DFT results

[r2SCAN meta-GGA] Y₃As₂Bi (space group P-3m1), P3m1 ordering, 33% unlike pairs: ρ_calc = 6.463 g cm⁻³, average distance from each atom to its closest neighbor = 2.955 angstrom, a = 4.207 angstrom, c lattice constant = 20.97 angstrom
[PET-OMat-S (machine-learned potential)] CdPd₅ (space group C2/m): volume = 16.0 A^3/atom
[AM05] YMg₂AsO₆ (space group R3), R3 ordering, 23% unlike pairs (remark: doubtful: it includes the strain energy of another functional's geometry): formation energy from the elements = -2.45 eV per atom
[WC] GaCoRbF₆ (space group P-31m): mean density of states in a window of roughly ±0.4 eV centred on E_F = 0.471 states/eV per atom, spin polarisation near the Fermi level = -89.41 %, maximum spin magnetic moment on a single atom = 2.770 Bohr magnetons
[SOGGA] TaGe₂ (space group C2/m): mean density of states in a window of roughly ±0.2 eV centred on E_F = 0.521 states/eV per atom
[r2SCAN meta-GGA] Mn₃Nb₂Ta (space group I4/mmm), I4/mmm ordering, 56% unlike pairs: mean density of states in a window of roughly ±0.4 eV centred on E_F = 0.315 states/eV per atom, energy per atom referenced to the P4/mmm atomic arrangement = 0.439 meV atom⁻¹
[rev-vdW-DF2] Y2GeCl2 (space group R-3m): formation energy from the elements = -1.79 eV per atom
[DFT (PBEsol)] Co2Pt4AuCu (space group P4mm), +3% biaxial strain in the (110) plane: out-of-plane strain normal to (110) = -3.674 %
[DFT (PBEsol)] Al₃Fe₂ (space group P-3m1), lattice parameters set to Fe₂Ga₃ values: magnetization M = 0.66 μB/atom
[r2SCAN meta-GGA] La₂SiO₅ (space group C2/c), (001) biaxial strain, ε = +1.5% (remark: without LO-TO splitting): highest Γ-point phonon frequency = 934 cm-1
[SevenNet-0 (machine-learned potential)] Sn₂Nb (space group Fddd), under 1 GPa: volume = 22.5 A^3/atom [expt.: Sn2Nb (Fddd) at ambient pressure: volume = 22.19 Å³/atom (diffraction)]
[HSE06 hybrid DFT] AlIrNbLi (space group F-43m): formation energy from the elements = -0.84 eV per atom